First-principles data

Formula & Symmetry & Case & observed & Theory & V/N [Å^3/atom] \\
\hline
SbCl$_5$ & P2$_1$/c & P = 1 GPa & SbCl5 (P21/c) at ambient pressure: volume = 27.27 Å³/atom (diffraction) & r2SCAN+D3(BJ) & 25.5 \\
BiUTe & P4/nmm & - & - & rVV10 & 31.4 \\
Ti$_5$Co$_6$Nb & Cmmm & P = 4 GPa & - & r²SCAN & 13.2 \\
GaAlZn$_4$O$_7$ & P6$_3$/mmc & (0001) biaxial strain, ε = -1.5% & - & CHGNet 0.3.0+D3(BJ) (machine-learned potential) & 11.0 \\
Fe3GaN & Cmcm & +1% biaxial strain in the (001) plane & - & r²SCAN & 11.0 \\
Ba$_5$As$_2$OTe & P4/mmm & - & - & vdW-DF3-opt1 & 34.9 \\
cubic spinel Ge$_3$N$_4$ & - & (110) biaxial strain, ε = -0.8% & - & PET-OMAD-S (machine-learned potential) & 9.8 \\
CaBeTe$_2$ & I-42d & - & - & MACE-MPA-0 (machine-learned potential) & 29.1 \\
Mo$_5$Ta$_2$ & C2/m & - & - & r²SCAN & 16.2 \\
Ni$_5$PdFe$_2$ & Pbam & (001) biaxial strain, ε = +0.5% & - & PBEsol & 11.3 \\
Ti$_2$As & Pnma & - & - & r²SCAN & 16.0 \\
Al$_6$AuAgTi$_8$ & I4/mmm & - & - & MACE-MPA-0 (machine-learned potential) & 16.4 \\
SnAg$_2$MgS$_4$ & P-42m & - & - & SevenNet-l3i5 (machine-learned potential) & 24.6 \\
Sc5HfN6 & C2/m & -1% uniaxial strain along [100] & - & PBEsol & 11.1 \\
Mg$_5$SnSe$_4$Te$_2$ & P3m1 & - & - & WC & 30.5 \\
Cu2HgSiTe3S & Pc & - & - & PET-MAD-S 1.6+D3(BJ) (machine-learned potential) & 25.3 \\